Simulation summary

Q: What does MACE-MPA-0 (machine-learned potential) give for LaBiAl2O6 (R32)?
A: The mean atomic volume is 11.2 Å^3/atom.

Measurements on unstrained Ta2O5 (Pmmm) find a volume of 12.73 Å³/atom (diffraction).
Task: estimate the DFT (PBEsol) result for Ta₂O₅ (tantalum oxide) (No. 59) (under uniaxial strain of -0.75% in the [001] direction).
Answer: mean atomic volume 13.7 Å^3/atom

Experiment gives PbZrO3 (Amm2) at ambient pressure a volume of 14.36 Å³/atom (diffraction).
Q: What does PET-OMat-S (machine-learned potential) give for PbZrO₃ (lead zirconium oxide) (No. 38) (under 3 GPa)?
A: The mean atomic volume is 14.6 Å^3/atom.

Q: What does rVV10 give for GeGa₃SbS₇ (No. 156)?
A: The mean atomic volume is 20.9 Å^3/atom.

Q: What does DFT (PBE) give for YHf2Ta (Pmm2)?
A: The ρ is 11.28 g/cm3, the mean distance to the closest neighbouring atom is 3.065 Å, the cell parameter a is 3.165 Å, the unit-cell edge length b is 5.060 Å, the lattice parameter c is 5.765 Å and the Ta-site bond length averaged over the 12 nearest neighbours is 3.173 Å.

As measured, SiC (24-layer polytype, R3m) has a volume of 10.37 Å³/atom (diffraction).
Q: What does PET-MAD-S 1.6 (machine-learned potential) give for SiC (No. 187)?
A: The mean atomic volume is 8.7 Å^3/atom.

Task: estimate the PET-OMat-S (machine-learned potential) result for Na₂TaNbAs₄ (sodium tantalum niobium arsenide) (No. 12) (remark: doubtful: it relaxed to a cell whose proportions differ from the given one's by over 8%).
Answer: K0 45 GPa

Q: What does DFT (PBE) give for VMo₃Ge₄Si₄ (No. 44)?
A: The density of states within about 0.4 eV of the Fermi energy is 0.299 states/eV per atom.

Task: estimate the EAM (force field) result for the W-Mo compound W₇Mo (No. 12) ((001) in-plane biaxial strain of +1.2%).
Answer: mean atomic volume 16.1 Å^3/atom

Task: estimate the DFT (PBEsol) result for Ga2BP3 (Imm2) (at 20 GPa).
Answer: mean atomic volume 14.6 Å^3/atom

Q: What does DFT (PBEsol) give for Ga₄As₃ (gallium arsenide) (No. 166) (remark: doubtful)?
A: The density of states within about 0.2 eV of the Fermi energy is 0.407 states/eV per atom.

Q: What does MACE-MPA-0 (machine-learned potential) give for TeMoO₆ (No. 123)?
A: The elastic stiffness c44 is 63.66 GPa.

Q: What does hybrid DFT (HSE06) give for Ba₃TiO₅ (barium titanium oxide) (No. 140)?
A: The computed minimum vertical band gap is 4.046 eV.

Measurements on TiN (Fm-3m) find a shear modulus of 173 GPa (Brillouin scattering), a Young's modulus of 350 GPa, a C11 of 631 GPa (cubic) and a C12 of 165 GPa (cubic).
Task: estimate the DFT (PBEsol) result for TiN (titanium nitride).
Answer: density of states within about 0.2 eV of the Fermi energy 0.401 states/eV per atom, avg. Fermi velocity vF 7.314 10⁵ m/s, G_Hill 201.0 GPa, isotropic Young's modulus in the Voigt–Reuss–Hill (VRH) scheme 493.1 GPa, elastic stiffness c11 641.9 GPa and elastic stiffness c12 130.5 GPa

Task: estimate the DFT (PBE) result for TaSi₃C₂Ge₂ (No. 6) (under uniaxial strain of +1.6% in the [100] direction).
Answer: density of states within about 0.2 eV of the Fermi energy 0.180 states/eV per atom

Q: What does MEAM (force field) give for the Fe-Mn compound FeMn (No. 221) (under 10 GPa)?
A: The mean atomic volume is 11.4 Å^3/atom.

Task: estimate the DFT (PBE) result for Ti₂Pt₂SiGe (No. 115) (ε_biax = +1.6% in the (001) plane, all other strains zero).
Answer: computed E_gap 0.81 eV

Task: estimate the MACE-MPA-0 (machine-learned potential) result for Sr2TiNbO6 (P4/mmm) (remark: without LO-TO splitting).
Answer: highest Γ-point phonon frequency 562 cm^-1

Measurements on CuInO2 (R-3m) find a highest zone-centre phonon of 678 cm⁻¹ (3-layer polytype, powder, Raman).
Task: estimate the PET-OMAD-S (machine-learned potential) result for delafossite CuInO₂ (remark: without LO-TO splitting).
Answer: highest Γ-point phonon frequency 651 cm^-1

Task: estimate the DFT (PBEsol) result for Li₂Ni₂CS (No. 99).
Answer: formation enthalpy -0.24 eV atom⁻¹

Q: What does DFT (PBEsol) give for the Ti-Co-Al compound TiCoAl₂ (No. 31)?
A: The formation enthalpy is -0.41 eV atom⁻¹.

Q: What does optB88-vdW give for TiTaWVC₂ (No. 6) (under uniaxial strain of +2.25% in the [100] direction)?
A: The computed E_gap is 0.00 eV.

Q: What does DFT-LDA give for a two-dimensional (2D) nanosheet of Ti₂Sn₂S₇Se (+3.2% uniaxial strain along the shortest lattice vector)?
A: The computed E_gap is 0.00 eV.

Q: What does LAK give for LaScAl₂O₆ (lanthanum scandium aluminum oxide) (No. 123) (same cell size and shape as LaLuAl₂O₆)?
A: The computed minimum vertical band gap is 2.954 eV.

When Co2MnSi (Fm-3m) is measured, the saturation moment per atom is 1.242 μB (L2_1 Heusler, 5 K, SQUID magnetometry).
Task: estimate the DFT-LDA result for Heusler Co2MnSi (Fm-3m).
Answer: magnetic moment 1.25 μ_B/atom

Q: What does DFT (PBEsol) give for the Ni-Cu-Sn compound Ni₂CuSn (No. 221)?
A: The density of states within about 0.4 eV of the Fermi energy is 0.615 states/eV per atom.

Q: What does DFT (PBEsol) give for a two-dimensional (2D) nanosheet of HfPtS₂Te₂ (+1% in-plane uniaxial strain perpendicular to the shortest lattice vector)?
A: The computed E_gap is 0.00 eV.

Task: estimate the DFT (r2SCAN) result for fcc CrH₂ (remark: not the ground state; doubtful).
Answer: maximum atom-resolved spin moment 3.018 μB

Q: What does DFT (PBE) give for a two-dimensional (2D) nanosheet of Ga₃TeS₂ (+3% in-plane uniaxial strain perpendicular to the shortest lattice vector)?
A: The cell parameter a is 3.796 Å, the unit-cell edge length b is 20.25 Å, the mean distance to the closest neighbouring atom is 2.445 Å, the out-of-plane distance between the outermost atoms is 5.307 Å, the min. S–1NN distance is 2.393 Å and the distance from S to its farthest first-shell neighbor is 2.415 Å.

Task: estimate the rev-vdW-DF2 result for AgInH₂O₂ (No. 38).
Answer: mean atomic volume 11.7 Å^3/atom

Q: What does SevenNet-0 (machine-learned potential) give for Mo3CrN4 (P-6m2) (-0.8% biaxial strain in the (0001) plane)?
A: The E_strain is 2.481 meV/atom and the average in-plane stress (tensile positive) is -5.167 GPa.

Q: What does RPBE give for Pt₂Ni₂SiGe₃ (No. 6) (+3.6% [010] uniaxial strain, lateral dimensions fixed)?
A: The density of states within about 0.2 eV of the Fermi energy is 0.351 states/eV per atom.